Relaxed structures from a DFT study of interstitial Mn in HfO2 (P42/nmc)

They can include metastable forms and reference structures, such as a clean host or a free molecule. Learned potentials proposed many of the starting structures, and made any amorphous part.

A periodic cell (20 Hf and 40 O atoms), relaxed in DD-RSH-CAM:
60
Lattice="3.5764 7.1528 -5.2019 3.5764 7.1528 5.2019 7.1528 -3.5764 -5.2019" pbc="T T T"
O 9.827 2.703 -8.081
O 8.029 4.467 -7.519
Hf 6.261 4.471 -6.471
Hf 9.84 4.467 -6.523
O 6.219 2.665 -5.474
O 9.814 2.696 -5.477
O 9.797 6.241 -5.481
O 6.238 6.276 -5.475
O 13.369 9.819 -5.475
O 8.047 0.897 -4.92
O 4.463 4.477 -4.912
O 7.986 4.465 -4.916
O 11.576 8.038 -4.924
O 8.05 8.053 -4.921
Hf 8.047 -0.898 -3.911
Hf 4.468 2.685 -3.904
Hf 8.045 2.68 -3.886
Hf 4.469 6.254 -3.884
Hf 8.043 6.256 -3.911
Hf 11.618 6.259 -3.883
Hf 8.049 9.832 -3.88
Hf 11.622 9.837 -3.905
O 6.262 -0.93 -2.88
O 2.683 2.661 -2.867
O 6.247 2.698 -2.872
O 9.839 2.651 -2.874
O 6.262 6.211 -2.875
O 9.82 6.276 -2.881
O 9.836 9.799 -2.873
O 6.246 9.865 -2.87
O 4.481 0.876 -2.322
O 8.026 0.902 -2.321
O 8.062 4.449 -2.318
O 4.449 4.471 -2.311
O 4.487 8.032 -2.322
O 11.633 8.027 -2.321
O 8.022 8.052 -2.318
O 8.061 11.607 -2.311
Hf 2.681 0.891 -1.328
Hf 6.255 0.9 -1.268
Hf 2.676 4.461 -1.266
Hf 6.26 4.471 -1.327
Hf 9.836 4.468 -1.269
Hf 6.256 8.049 -1.26
Hf 9.832 8.049 -1.322
Hf 6.255 11.621 -1.321
O 2.634 2.656 -0.269
O 6.239 2.7 -0.269
O 6.215 6.241 -0.271
O 9.813 6.276 -0.279
O 6.246 9.846 -0.267
O 0.826 0.882 0.284
O 4.405 4.46 0.291
O 8.043 4.477 0.284
O 7.991 8.04 0.284
O 4.462 8.053 0.279
Hf 4.469 6.256 1.294
Hf 8.051 6.258 1.316
O 6.25 6.274 2.33
O 4.453 8.054 2.88

A periodic cell (20 Hf, 1 Mn and 40 O atoms, charge -1, net moment 2 μB), relaxed in HSE06 with forces of up to 0.11 eV/Å left:
61
Lattice="3.5764 7.1528 -5.2019 3.5764 7.1528 5.2019 7.1528 -3.5764 -5.2019" pbc="T T T"
O 9.837 2.898 -7.995
O 8.03 4.58 -7.547
Hf 6.305 4.431 -6.476
Hf 9.843 4.475 -6.533
O 6.368 2.619 -5.497
O 9.869 2.708 -5.466
O 6.308 6.26 -5.529
O 13.392 9.772 -5.495
O 9.819 6.212 -5.419
O 4.601 4.381 -5.083
O 8.034 4.421 -4.963
O 8.165 0.884 -4.939
O 8.173 8.028 -4.898
O 11.413 8.053 -4.948
Hf 4.318 6.074 -3.956
Hf 8.158 9.904 -3.958
Hf 7.982 -0.849 -3.851
Hf 4.398 2.708 -3.87
Hf 8.031 2.654 -3.91
Hf 8.114 6.168 -3.908
Hf 11.624 6.323 -3.908
Hf 11.723 9.776 -3.91
Mn 6.253 8.026 -3.834
O 6.222 6.053 -2.954
O 9.831 2.551 -2.9
O 6.241 2.77 -2.918
O 9.893 9.788 -2.872
O 6.307 9.98 -2.885
O 6.224 -0.869 -2.812
O 2.629 2.559 -2.836
O 9.863 6.291 -2.802
O 4.39 4.428 -2.385
O 8.148 11.652 -2.419
O 4.49 0.94 -2.337
O 8.003 0.906 -2.329
O 8.114 4.442 -2.344
O 7.996 8.027 -2.328
O 11.665 8.041 -2.341
O 4.529 8.186 -2.275
Hf 2.663 0.857 -1.414
Hf 6.251 4.487 -1.413
Hf 9.807 8.058 -1.372
Hf 6.319 11.614 -1.441
Hf 6.234 0.879 -1.235
Hf 2.669 4.432 -1.214
Hf 9.84 4.515 -1.197
Hf 6.257 8.091 -1.152
O 2.705 2.607 -0.262
O 6.207 2.75 -0.312
O 6.303 6.225 -0.307
O 9.833 6.337 -0.215
O 6.202 9.925 -0.225
O 4.428 4.508 0.19
O 0.738 0.876 0.322
O 8.138 4.464 0.277
O 4.522 8.064 0.305
O 8.007 8.092 0.272
Hf 8.046 6.249 1.299
Hf 4.443 6.268 1.287
O 6.258 6.37 2.259
O 4.392 7.961 2.894

A periodic cell (20 Hf, 1 Mn and 40 O atoms, charge -2, net moment 1 μB), relaxed in HSE06:
61
Lattice="3.5764 7.1528 -5.2019 3.5764 7.1528 5.2019 7.1528 -3.5764 -5.2019" pbc="T T T"
O 9.886 2.727 -8.16
O 8.131 4.525 -7.586
Hf 6.357 4.382 -6.561
Hf 9.958 4.445 -6.611
O 9.877 2.695 -5.562
O 13.094 9.785 -5.626
O 6.15 2.647 -5.462
O 6.271 6.14 -5.546
O 9.744 6.166 -5.521
O 4.424 4.529 -5.063
O 8.015 0.885 -4.976
O 7.981 4.306 -5.032
O 11.325 8.026 -4.827
O 8.036 8.022 -4.732
Hf 8.184 -1.033 -4.022
Hf 8.088 6.079 -4.039
Hf 4.655 6.338 -3.951
Hf 11.707 9.862 -4
Hf 8.035 2.59 -3.86
Hf 4.469 2.838 -3.923
Hf 8.159 9.91 -3.89
Hf 11.646 6.278 -3.836
Mn 6.518 8.033 -3.382
O 9.904 2.627 -2.968
O 6.39 -0.923 -2.888
O 6.204 2.631 -2.885
O 2.722 2.669 -2.887
O 6.378 5.977 -2.887
O 9.776 6.279 -2.858
O 9.961 9.864 -2.859
O 6.293 10.123 -2.928
O 8.061 4.299 -2.397
O 4.48 4.457 -2.405
O 4.651 8.019 -2.362
O 8.173 11.66 -2.426
O 8.048 1.024 -2.288
O 11.674 8 -2.348
O 4.491 0.727 -2.127
O 8.054 8.322 -2.093
Hf 6.371 11.668 -1.44
Hf 6.323 0.869 -1.263
Hf 2.737 4.496 -1.344
Hf 6.287 4.472 -1.336
Hf 9.803 4.508 -1.345
Hf 9.908 8.061 -1.326
Hf 2.683 0.852 -1.186
Hf 6.301 8.125 -0.974
O 2.595 2.725 -0.373
O 6.169 2.693 -0.296
O 6.158 6.233 -0.288
O 9.622 6.336 -0.312
O 6.114 10.01 -0.225
O 0.429 0.834 0.179
O 4.412 4.48 0.186
O 7.943 4.518 0.241
O 4.441 8.081 0.284
O 7.861 8.106 0.51
Hf 4.547 6.241 1.251
Hf 8.142 6.278 1.39
O 6.282 6.277 2.296
O 4.472 8.088 2.869

A periodic cell (20 Hf, 1 Mn and 40 O atoms, charge +3, net moment 2 μB), relaxed in DD-RSH-CAM:
61
Lattice="3.5764 7.1528 -5.2019 3.5764 7.1528 5.2019 7.1528 -3.5764 -5.2019" pbc="T T T"
O 9.863 2.735 -8.084
O 8.045 4.437 -7.635
Hf 6.248 4.42 -6.541
Hf 9.885 4.46 -6.549
O 6.226 2.653 -5.467
O 9.878 2.697 -5.475
O 6.261 6.157 -5.549
O 9.77 6.3 -5.463
O 13.597 9.865 -5.499
O 8.005 0.954 -5.098
O 4.464 4.359 -5.057
O 8.097 4.391 -5.105
O 11.621 8.14 -5.05
O 4.861 8.047 -4.587
O 7.666 8.038 -4.582
Hf 7.958 -0.72 -4.009
Hf 8.049 2.675 -3.996
Hf 4.408 6.056 -4.018
Hf 8.134 6.071 -4.019
Hf 11.642 6.398 -3.865
Hf 11.612 9.825 -3.856
Hf 4.511 2.667 -3.809
Mn 6.261 8.042 -3.27
O 6.261 6.207 -3.043
O 6.258 9.879 -3.035
O 6.285 -0.955 -2.852
O 2.674 2.66 -2.863
O 9.779 2.695 -2.852
O 9.802 6.324 -2.855
O 9.798 9.773 -2.872
O 6.324 2.67 -2.846
O 8.088 0.846 -2.481
O 4.486 4.466 -2.45
O 8.013 4.513 -2.486
O 8.038 11.625 -2.452
O 11.618 8.075 -2.425
O 4.516 0.956 -2.147
O 4.703 8.029 -2.087
O 7.813 8.057 -2.081
Hf 6.371 0.887 -1.386
Hf 9.728 4.466 -1.39
Hf 2.686 0.89 -1.256
Hf 6.243 4.429 -1.332
Hf 2.692 4.502 -1.348
Hf 9.777 8.042 -1.342
Hf 6.283 11.65 -1.327
Hf 6.259 8.044 -0.737
O 6.096 2.641 -0.281
O 2.708 2.777 -0.337
O 9.899 6.202 -0.256
O 6.351 6.143 -0.184
O 6.187 9.94 -0.172
O 8.058 4.357 0.147
O 4.496 4.576 0.143
O 8.053 7.999 0.467
O 4.471 8.085 0.465
Hf 4.529 2.878 1.18
Hf 8.03 6.099 1.32
Hf 4.434 6.263 1.385
O 6.271 6.303 2.328
O 4.431 8.021 3.047

A periodic cell (20 Hf, 1 Mn and 40 O atoms, charge +3, net moment 4 μB), relaxed in DD-RSH-CAM with forces of up to 0.15 eV/Å left:
61
Lattice="3.5764 7.1528 -5.2019 3.5764 7.1528 5.2019 7.1528 -3.5764 -5.2019" pbc="T T T"
O 9.865 2.735 -8.084
O 8.038 4.433 -7.635
Hf 9.886 4.449 -6.555
Hf 6.241 4.423 -6.541
O 6.254 6.168 -5.553
O 6.219 2.653 -5.458
O 9.882 2.697 -5.463
O 9.798 6.274 -5.462
O 13.568 9.849 -5.496
O 8.013 0.957 -5.098
O 4.467 4.365 -5.064
O 8.086 4.39 -5.104
O 11.603 8.138 -5.045
O 7.767 8.035 -4.646
O 4.767 8.05 -4.642
Hf 7.939 -0.721 -4.023
Hf 8.05 2.675 -3.994
Hf 4.399 6.062 -4.033
Hf 8.155 6.073 -4.034
Hf 11.638 6.405 -3.859
Hf 11.616 9.827 -3.858
Hf 4.522 2.68 -3.806
Mn 6.264 8.043 -3.298
O 6.269 6.221 -3.06
O 6.252 9.866 -3.056
O 6.283 -0.968 -2.851
O 2.68 2.664 -2.862
O 9.804 6.337 -2.853
O 9.799 9.772 -2.874
O 6.331 2.676 -2.84
O 9.773 2.687 -2.844
O 8.076 0.835 -2.475
O 4.495 4.472 -2.455
O 8.024 4.524 -2.481
O 8.029 11.617 -2.457
O 11.628 8.078 -2.425
O 4.521 0.949 -2.162
O 4.692 8.019 -2.047
O 7.82 8.069 -2.046
Hf 6.359 0.881 -1.366
Hf 9.738 4.472 -1.371
Hf 2.687 0.89 -1.279
Hf 6.256 4.43 -1.337
Hf 2.701 4.501 -1.345
Hf 9.779 8.053 -1.348
Hf 6.27 11.651 -1.333
Hf 6.257 8.043 -0.666
O 6.121 2.66 -0.284
O 2.71 2.764 -0.345
O 9.873 6.228 -0.256
O 6.352 6.128 -0.177
O 6.179 9.955 -0.169
O 4.488 4.569 0.136
O 8.074 4.363 0.152
O 8.027 8.006 0.494
O 4.494 8.078 0.496
Hf 4.541 2.872 1.164
Hf 8.032 6.096 1.329
Hf 4.424 6.247 1.389
O 6.264 6.293 2.334
O 4.425 8.023 3.039

A periodic cell (20 Hf, 1 Mn and 40 O atoms, charge -2, net moment 1 μB), relaxed in DD-RSH-CAM with forces of up to 0.19 eV/Å left:
61
Lattice="3.5764 7.1528 -5.2019 3.5764 7.1528 5.2019 7.1528 -3.5764 -5.2019" pbc="T T T"
O 9.772 2.772 -7.996
O 8.06 4.594 -7.55
Hf 9.905 4.477 -6.576
Hf 6.315 4.47 -6.446
O 6.167 2.644 -5.49
O 9.91 2.729 -5.457
O 6.254 6.321 -5.52
O 13.261 9.729 -5.507
O 9.798 6.208 -5.436
O 4.534 4.443 -5.083
O 8.09 0.978 -4.984
O 7.928 4.362 -5.011
O 11.383 8.038 -4.851
O 8.087 8.115 -4.886
Hf 8.067 -0.897 -3.967
Hf 11.68 9.847 -3.977
Hf 4.496 2.726 -3.93
Hf 8.073 2.67 -3.858
Hf 8.15 6.108 -3.92
Hf 4.391 6.19 -3.933
Hf 11.611 6.27 -3.877
Hf 8.242 9.916 -3.9
Mn 6.335 7.94 -3.621
O 2.686 2.512 -2.978
O 6.371 10.031 -2.985
O 9.883 2.569 -2.914
O 6.257 2.701 -2.891
O 6.258 5.949 -2.908
O 6.303 -0.903 -2.79
O 9.954 9.857 -2.843
O 9.87 6.297 -2.745
O 4.38 4.357 -2.383
O 11.679 7.994 -2.35
O 8.195 11.676 -2.435
O 4.546 0.874 -2.295
O 8.049 0.943 -2.296
O 8.099 4.364 -2.349
O 4.549 8.066 -2.328
O 8.058 8.126 -2.267
Hf 6.373 11.627 -1.467
Hf 2.718 0.896 -1.438
Hf 6.235 4.488 -1.401
Hf 9.872 8.05 -1.335
Hf 6.3 0.873 -1.236
Hf 2.657 4.515 -1.246
Hf 9.846 4.518 -1.233
Hf 6.277 8.081 -1.054
O 2.501 2.665 -0.424
O 6.274 2.736 -0.277
O 6.174 6.193 -0.27
O 6.164 9.971 -0.287
O 9.765 6.352 -0.218
O 4.413 4.451 0.199
O 0.496 0.851 0.282
O 8.077 4.509 0.256
O 4.468 8.074 0.28
O 7.956 8.059 0.351
Hf 4.506 6.262 1.255
Hf 8.13 6.268 1.371
O 6.291 6.384 2.273
O 4.426 7.996 2.867

A periodic cell (20 Hf, 1 Mn and 40 O atoms, charge -1, net moment 2 μB), relaxed in DD-RSH-CAM with forces of up to 0.10 eV/Å left:
61
Lattice="3.5764 7.1528 -5.2019 3.5764 7.1528 5.2019 7.1528 -3.5764 -5.2019" pbc="T T T"
O 9.808 2.881 -7.996
O 8.025 4.57 -7.553
Hf 6.301 4.451 -6.482
Hf 9.834 4.468 -6.547
O 6.361 2.624 -5.504
O 9.875 2.705 -5.469
O 6.331 6.281 -5.529
O 13.386 9.773 -5.495
O 9.84 6.202 -5.419
O 4.616 4.397 -5.091
O 8.044 4.417 -4.971
O 8.161 0.887 -4.937
O 8.187 8.027 -4.879
O 11.42 8.057 -4.931
Hf 8.158 9.917 -3.952
Hf 4.404 2.731 -3.882
Hf 8.025 2.659 -3.918
Hf 4.297 6.065 -3.94
Hf 8.129 6.152 -3.905
Hf 11.624 6.319 -3.903
Mn 6.256 8.022 -3.859
Hf 11.7 9.794 -3.914
Hf 7.97 -0.835 -3.845
O 6.23 6.048 -2.967
O 9.825 2.545 -2.905
O 6.242 2.774 -2.921
O 9.893 9.796 -2.87
O 6.295 9.955 -2.872
O 6.221 -0.885 -2.81
O 2.638 2.569 -2.834
O 9.869 6.285 -2.798
O 4.397 4.431 -2.378
O 8.136 11.648 -2.42
O 4.497 0.921 -2.333
O 7.993 0.899 -2.32
O 8.123 4.441 -2.349
O 7.99 8.023 -2.328
O 11.663 8.031 -2.336
O 4.528 8.149 -2.284
Hf 2.665 0.86 -1.44
Hf 6.262 4.497 -1.416
Hf 9.806 8.066 -1.382
Hf 6.307 11.613 -1.439
Hf 6.228 0.88 -1.212
Hf 2.672 4.42 -1.212
Hf 9.845 4.52 -1.191
Hf 6.257 8.104 -1.139
O 6.222 2.758 -0.311
O 6.316 6.229 -0.309
O 2.712 2.595 -0.245
O 9.82 6.345 -0.218
O 6.205 9.938 -0.212
O 4.43 4.513 0.184
O 0.746 0.883 0.315
O 8.136 4.468 0.274
O 4.537 8.062 0.31
O 7.998 8.1 0.287
Hf 4.431 6.267 1.279
Hf 8.042 6.258 1.297
O 6.25 6.346 2.263
O 4.389 7.965 2.883
